Simulation summary

Ba3ZrTi2O9 (P4mm), +2% uniaxial strain along [100] by MACE-MPA-0 (machine-learned potential) => mean atomic volume 14.1 A^3/atom
Li2TaNbO6 (R3), -1% uniaxial strain along [0001] by GGA-PBEsol => mean atomic volume 10.5 A^3/atom
WPI (P6̄m2) by LDA => mean atomic volume 19.3 A^3/atom
W by SevenNet-l3i5 (machine-learned potential) => mean atomic volume 16.2 A^3/atom [observed: volume 15.85 Å³/atom (diffraction)]
Ti2HfO5 (Cm), +1.2% biaxial strain in the (001) plane by MACE-MPA-0 (machine-learned potential) => mean atomic volume 12.4 A^3/atom
Sc2InGaO6 (R3), -2.25% biaxial strain in the (0001) plane by GGA-PBEsol => mean atomic volume 11.1 A^3/atom
GeSc₂SeTe₃ (R3m) by rev-vdW-DF2 => mean atomic volume 28.0 A^3/atom
SiWO₅ (Pm), (001)-plane biaxial strain: +0.5% by MACE-MPA-0 (machine-learned potential) => mean atomic volume 14.2 A^3/atom
Co₃NiSi₈ (Cmmm), uniaxially strained by +3% along [100] by PET-MAD-S 1.6 (machine-learned potential) => mean atomic volume 12.7 A^3/atom
KLaTi₂O₆ (Pmm2) by MACE-MPA-0 (machine-learned potential) => mean atomic volume 12.3 A^3/atom
SnSiO4 (Cc), +2.4% uniaxial strain along [010] by r²SCAN => mean atomic volume 16.7 A^3/atom
Cd₅S₂SeTe₂ (R3m), (0001)-plane biaxial strain: -1% by MACE-MPA-0 (machine-learned potential) => mean atomic volume 30.8 A^3/atom
Pb₂ZrRuO₆ (P4mm), under an applied pressure of 8 GPa by GGA-PBEsol => mean atomic volume 12.6 A^3/atom
WSnS₄ (Imma), uniaxially strained by +0.5% along [010] by PET-OMat-S (machine-learned potential) => mean atomic volume 23.8 A^3/atom
SiGe (Pmm2) by SevenNet-l3i5 (machine-learned potential) => mean atomic volume 22.0 A^3/atom
Sc₈AlInN₁₀ (P1̄) by MS2 => mean atomic volume 11.3 A^3/atom
La2ScAlO6 (R-3) by GGA-PBE => mean atomic volume 12.3 A^3/atom
Sr₂TiMnO₆ (P4/mmm) by LDA (remark: not the ground state) => mean atomic volume 11.0 A^3/atom
ζ-Mn₂N, uniaxially strained by -1.2% along [001] by GGA-PBE => mean atomic volume 9.7 A^3/atom
HfTaSi (Pnma) by MACE-MPA-0 (machine-learned potential) => mean atomic volume 17.4 A^3/atom
CuAlSiO₄ (I2₁2₁2₁), under an applied pressure of 3 GPa by AM05 => mean atomic volume 10.6 A^3/atom
LiCdAuSn (F4̄3m) by GGA-PBEsol => mean atomic volume 18.8 A^3/atom
cubic perovskite SrTiO₃, uniaxially strained by +0.5% along [001] by PBEsol+U => mean atomic volume 11.9 A^3/atom [observed: unstrained SrTiO3 (Pm-3m): volume 11.91 Å³/atom (diffraction)]
Nb₂O₅ (Pbam) by r²SCAN => mean atomic volume 17.2 A^3/atom [observed: Nb2O5 (C2/c): volume 11.91 Å³/atom (diffraction)]